Calculated properties

formula  symmetry  measured  functional  remark  result
α-V2C  -  -  r²SCAN  -  modulus of rigidity 125 GPa; E 322 GPa
NiTi2S4  No. 12  -  GGA-PBE  -  crystallographic density D_x 4.16 g/cm3; decomposition energy ΔE_d (compound minus competing phases) 15 meV/atom; atomisation energy per atom 5.10 eV per atom; electronic density of states at the Fermi level N(E_F) 0.23 per eV per atom
Sc6ZnSiO2  No. 225  -  r²SCAN  -  crystallographic density D_x 4.08 g/cm3; atomisation energy per atom 5.16 eV per atom; electronic density of states at the Fermi level N(E_F) 0.61 per eV per atom
CeCuGe  No. 194  volume = 21.15 Å³/atom (diffraction)  r²SCAN  -  volume 21.2 Å3/atom
BaRhO3  Pnma  -  GGA-PBE  -  enthalpy of formation -1.67 eV per atom
Ti2WAl  No. 139  -  r²SCAN  -  enthalpy of formation -0.27 eV per atom
La6PdI10  No. 139  -  r²SCAN+rVV10  -  theoretical band gap 0.00 eV
K3GdF6  No. 164  -  r²SCAN+rVV10  the magnetic order is undecided  total magnetic moment per atom 0.70 Bohr magnetons per atom
IrTeI  No. 62  -  r²SCAN+D4  -  theoretical minimum direct energy gap 0.26 eV
CsPdPb4  No. 140  -  r²SCAN  -  crystallographic density D_x 8.23 g/cm3; decomposition energy ΔE_d (compound minus competing phases) 17 meV/atom; atomisation energy per atom 2.95 eV per atom; electronic density of states at the Fermi level N(E_F) 0.44 per eV per atom
CrCoB2  No. 119  -  GGA-PBE  -  crystallographic density D_x 6.81 g/cm3; decomposition energy ΔE_d (compound minus competing phases) 11 meV/atom; atomisation energy per atom 5.87 eV per atom; electronic density of states at the Fermi level N(E_F) 0.37 per eV per atom
Mn2TiO6  No. 136  -  r²SCAN+U  -  total magnetic moment per atom 0.00 Bohr magnetons per atom